Calculated properties

Within r2SCAN, Nb2ON2F in Fmmm is found to have a heat of formation of -2.0 eV atom⁻¹. The (20-21) surface of W2OsN in P63/mmc was studied in r2SCAN, where its surface energy σ equals 3.1 J/m². As measured, WP (orthorhombic MnP-type (B31), Pnma) has a resistivity of 40 μΩ cm (single crystal, 295 K, four-probe resistivity). tungsten phosphide (WP) in P-6m2 (spin-orbit: if heavy) was studied in the Boltzmann equation for a metal (on r2SCAN's electron-phonon coupling, with PBEsol's spin-orbit correction), where its electron-phonon resistivity ρe-ph at T = 300 K equals 10.91 μΩ cm, its electrical resistivity due to phonon scattering at 300 K in the direction of highest conductivity (r²SCAN plus any spin-orbit coupling correction) equals 7.95 μΩ cm, its resistivity anisotropy ρ_max/ρ_min (r2SCAN, with any spin-orbit correction) equals 1.68, its electron λ_mfp (300 K, r2SCAN, any SOC correction applied) equals 10.0 nm, its Drude relaxation time at 300 K (r2SCAN, with any spin-orbit correction) equals 12.7 fs and its line resistivity at 8 nm linewidth and 300 K (square cross-section, r2SCAN with any spin-orbit coupling correction) equals 15.0 μΩ cm. molybdenum trioxide (MoO3) in P63/mcm was studied in r2SCAN+U, where its G equals 57 GPa and its Young's modulus E equals 145 GPa. Within r2SCAN+rVV10, CoAsTe in Pbca is found to have a density of 8.06 g cm⁻³, an energy relative to competing phases of -6 meV per atom and a cohesive energy of the solid of 3.77 eV atom⁻¹. Within r2SCAN+U, bismuth pyrotitanate (Bi2Ti2O7) in Ima2 is found to have a density of 7.25 g cm⁻³ and an energy relative to competing phases of 13 meV per atom. Within r2SCAN, the (310) surface plane of cesium aluminate (CsAlO2) in I4/mmm is found to have an IP of 3.9 eV. In experiments on Ga2O3 (β, C2/m), the smallest direct gap is 4.9 eV (ARPES). Within HSE06, gallium oxide (Ga2O3) in R-3 is found to have a calculated direct band gap of 4.35 eV.